DFT results

Formula & Space group & System & Method & Result & expt. \\
\hline
cubic barium metatitanate & Pm-3m & - & TPSS & volume 13 Å³ per atom & volume 12.86 Å³/atom (diffraction) \\
La2Lu2Sn3 & P-6m2 & at 1.5 GPa & DFT-PBE & density of states within about 0.2 eV of the Fermi level 1.020 states/eV per atom & - \\
orthorhombic AsBInP & Pmm2 & - & PET-OMat-S (machine-learned potential) & shear modulus (Hill average) 26.12 GPa; Young's modulus (Hill average) 70.75 GPa & - \\
quartz (silicon(IV) oxide) & P3$_2$21 & - & PBE+D3(BJ) & formation energy -2.7 eV per atom & formation enthalpy -911.5 kJ/mol (low-temperature quartz, 298 K) \\